Simulation summary

HSEsol predicts that Va_O^0 (site 2 of 6) in aluminum gallium oxide Al3GaO6 (Cm) (30-atom supercell) has a calculated maximum bandgap in the neighbourhood of the Fermi energy of 4.167 eV and a calculated energy of the lowest unoccupied state relative to the highest occupied state of 4.167 eV. In the lab, Al3GaO6 (alloy, R-3c) shows a band gap of 7.88 eV (film, XPS energy-loss onset).

DFT (PBE) predicts that Sn3CSi12 (P3m1) has an atomic volume of 21 Å3/atom.

DFT (PBE) gives N_O (site 4 of 4) in cadmium zinc oxide CdZn3O4 (R3m) (6.25% N doping) a lattice parameter a of 3.327 Å, a c-axis lattice parameter of 33.35 Å, an average distance from the dopant site to its 4 nearest neighbors of 2.021 Å and a change in average atomic volume of -0.405 %.

DFT (PBEsol) predicts that the (11-20) face of hafnium molybdenum nitride HfMoN2 (P-6m2) (film 8.8 angstroms in thickness) has a specific surface energy of 2.4 J m-2.

rSCAN predicts that the Ag-Pb compound Ag3Pb (Fm-3m) has a DOS near E_F (about ±0.4 eV) of 0.230 states/eV per atom.

DFT (PBEsol) gives CuGaW2O8 (C2/c) an atomic volume of 11 Å3/atom.

PET-MAD-S 1.6 (machine-learned potential) gives In2S3 (R-3c) a ΔH_f of -0.8 eV atom⁻¹. In experiments on In2S3 (SOL-A), the formation enthalpy is -85 kcal/mol (298 K).

r2SCAN meta-GGA gives the (110) face of Ca-La-Cd compound CaLaCd2 (Fm-3m) (film 5.4 angstroms in thickness) (remark: doubtful: it includes the strain energy of another functional's geometry) a specific surface energy of 0.8 J m-2.

DFT (PBEsol) predicts that a slab cut parallel to the (110) plane of Ta-Nb compound TaNb3 (thickness ~12 Å, Au replacing the outermost Nb atoms) has an average distance from each atom to its closest neighbor of 2.762 Å, an out-of-plane distance between the outermost atoms of 9.113 Å and a nearest-neighbour separation between a substitutional atom and the host film of 2.764 Å.

HSE06@PBE gives PbCdSSe(11-20) (R3m) (film 4.0 angstroms in thickness) a CBM depth below vacuum of 3.2 eV.

MACE-MPA-0+D3(BJ) (machine-learned potential) predicts that a two-dimensional structure of nickel bromide NiBr2 (R-3m) (1-layer) has a cleaving energy of 0.2 J m-2.

DFT (PBE) predicts that CsRbMnHgF6 (F-43m) has a ΔH_f of -2.4 eV atom⁻¹.

PET-OMat-S (machine-learned potential) predicts that the (110) face of palladium nickel germanide PdNiGe2 (Pmm2) (film 7.3 angstroms in thickness) has a specific surface energy of 0.6 J m-2.

DFT-LDA gives the (11-20) face of Ni-Pt compound NiPt (R-3m) (film 9.3 angstroms in thickness) a calculated band gap of 0.0 eV. When bulk Pt0.5Ni0.5 (alloy, disordered fcc, Fm-3m) is measured, the band gap is 0 eV (a metal, no gap).

MACE-MPA-0 (machine-learned potential) predicts that KCaCO3F(11-20) (P-6m2) (film 12.7 angstroms in thickness) has a specific surface energy of 0.5 J m-2.

PET-MAD-S 1.6+D3(BJ) (machine-learned potential) gives MgCdTeS (Cm) an atomic volume of 28 Å3/atom.

DFT (PBEsol) gives the (001) surface of rutile TiO2 (P42/mnm) (8.8 Å film) an IP of 6.3 eV. As measured, it has an ionisation energy of 7.36 eV (single crystal, (001) face, photoelectron spectroscopy).

HSE06 hybrid DFT gives Zn2STe(11-20) (P3m1) (film 6.1 angstroms in thickness) a calculated band gap of 3.0 eV. As measured, bulk ZnS0.5Te0.5 (alloy) has a band gap of 2.36 eV.

DFT (PBE) gives Va_Ta^0 in tantalum molybdenum nitride TaMoN2 (P63/mmc) (supercell size: 32 atoms, reference: pure elements) a formation enthalpy of 3.2 eV.

DFT (PBEsol) predicts that the (100) face of tungsten ruthenium oxide WRuO4 (Cmmm) (film 13.5 angstroms in thickness) has a DOS near E_F (about ±0.2 eV) of 0.534 states/eV per atom.

RPBE predicts that Va_Bi^0 in insizwaite (PtBi2) (24-atom supercell) has a DOS near E_F (about ±0.4 eV) of 0.425 states/eV per atom.

DFT (PBE) gives PdNiGeSi(010) (Pmn21) (film 17.1 angstroms in thickness) an average distance from each atom to its closest neighbor of 2.386 Å, a separation of the film's two opposite outermost atomic planes of 16.30 Å and a closest atom–atom distance of 2.285 Å.

r²SCAN+rVV10 gives the (010) surface of Sc4InN5 (Immm) (9.0 Å film) (remark: doubtful: it includes the strain energy of another functional's geometry) a specific surface energy of 1.5 J m-2.

DFT (PBEsol) predicts that a neutral Ge vacancy (site 3 of 3) in Ge3Si3N8 (Pm) (28-atom cell) (remark: doubtful) has a highest spin magnetic moment among all atomic sites of 0.648 μ_B.

PET-OMat-S+D3(BJ) (machine-learned potential) gives Cu_i^0 in tungsten molybdenum selenide W3MoSe8 (P-6m2) (supercell size: 36 atoms, reference: pure elements) a formation enthalpy of 1.7 eV.

PBE+D3 predicts that α-quartz SiO2 (P3121) (remark: doubtful: it includes the strain energy of another functional's geometry) has a ΔH_f of -2.7 eV atom⁻¹. As measured, it has a formation enthalpy of -911 kJ/mol (α-quartz, 298 K).

DFT (PBE) predicts that In3P2As (C2221) has a ΔH_f of -0.2 eV atom⁻¹.

r2SCAN meta-GGA gives the (11-20) face of yttrium scandium gallium nitride Y2ScGaN4 (R3m) (film 4.9 angstroms in thickness) an IP of 3.5 eV.

DFT (PBE) gives the (110) face of cobalt nickel silicide CoNiSi2 (Pmc21) (film 11.0 angstroms in thickness) an average distance from each atom to its closest neighbor of 2.254 Å, a separation of the film's two opposite outermost atomic planes of 9.601 Å and a closest atom–atom distance of 2.214 Å.

DFT (PBEsol) predicts that a (110) film of LiAg (about 13 Å thick, with Hf for the outermost Li) has a DOS near E_F (about ±0.2 eV) of 0.546 states/eV per atom.

PET-MAD-S 1.6 (machine-learned potential) gives ZrTaW2Si8 (C222) an atomic volume of 14 Å3/atom.

LAK predicts that a two-dimensional structure of BiSbSeTe2 (R3m) (1-layer) (remark: doubtful: differences from other cells or methods may come from unequal k-meshes, smearings or other settings) has a hole eff. mass (directional harmonic avg.) of 0.308 m₀.